First-principles data

Calculations on the (010) surface of BaN2 (C2/c) (6.5 Å film) with DFT-PBE yield an average DOS within approximately ±0.2 eV of the Fermi level of 0.501 states/eV per atom.
With PBE+D3(BJ), we obtain for a free-standing 2D crystal of PtAsBr (P3m1) (4-layer-thick film) a mean distance to the closest neighbouring atom of 2.550 Å, a thickness between the outermost atoms of 20.70 Å and a mean interlayer d-spacing of 5.884 Å.
With r2SCAN+rVV10, we obtain for hexagonal AlPdY a mean atomic volume of 19.7 Å³/atom.
With DFT-PBEsol, we obtain for a sheet of H2MnO2 an E_vac − EF of 1.89 eV.
With rev-vdW-DF2, we obtain for a free-standing 2D crystal of MoWSe3Te (C2/m) (2-layer-thick film) an effective mass of electrons of 0.53 m_0.
Calculations on Bi4S3Te3 (C2/m) with PBE+D3(BJ) yield a mean interlayer d-spacing of 10.09 Å.
Calculations on In2PAs (Pmn2_1) with PET-OMat-S (machine-learned potential) yield a mean atomic volume of 28.0 Å³/atom.
Calculations on a neutral Se antisite on the Sn site (next to 5 S and 1 Se) in Sn2Zr2S5Se3 (Cm) (simulation box of 24 atoms) with DFT-r2SCAN yield an average displacement of first-nearest-neighbor atoms away from the defect site of -0.036 Å and a largest displacement magnitude among host-lattice atoms of 0.213 Å.
Calculations on a neutral Ni vacancy defect in Al2NiLi (Fm-3m) (simulation box of 32 atoms) with DFT-PBE yield an average displacement of first-nearest-neighbor atoms away from the defect site of 0.013 Å and a largest displacement magnitude among host-lattice atoms of 0.031 Å.
Measurements on In2Si2O7 (C2/m) find a volume of 11.89 Å³/atom (300 K, diffraction). With DFT-PBEsol, we obtain for thortveitite-type In2Si2O7 a mean atomic volume of 12.1 Å³/atom.
Calculations on Cl substituting for O (4-fold site) in M'-TaYO4 (site fraction 1/16) with DFT-PBE (remark: doubtful) yield a maximum local spin moment of 0.188 μ_B.
With DFT-PBEsol, we obtain for the (11-20) SnNi2Sc2Te surface (R3m) (4.3 Å thick) an EA of 3.59 eV.
With DFT-PBE, we obtain for a neutral Bi vacancy defect (site 2 of 2) in a sheet of GeBi2Te4 (in-plane strain εxx = εyy = +1%, 28 atoms per cell) (remark: doubtful: the moment doesn't fit the electron count, so bands are partly filled on this k-mesh) a total spin magnetic moment of the cell of 0.785 μ_B and a maximum local spin moment of 0.142 μ_B.
With DFT-PBE, we obtain for a neutral Nb vacancy defect in NbTa2TiC4 (R3m) (simulation box of 32 atoms) an average DOS within approximately ±0.4 eV of the Fermi level of 0.281 states/eV per atom.
Calculations on a free-standing 2D crystal of Sn2GeSe6 (C2/m) (2-layer-thick film) with HSE06@PBE yield a calculated smallest valence-to-conduction band gap at the same k-point of 0.890 eV.
When NbLiO3 (R3c) is measured, the volume is 10.62 Å³/atom (300 K, diffraction). With DFT-r2SCAN, we obtain for ferroelectric NbLiO3 a mean atomic volume of 10.8 Å³/atom.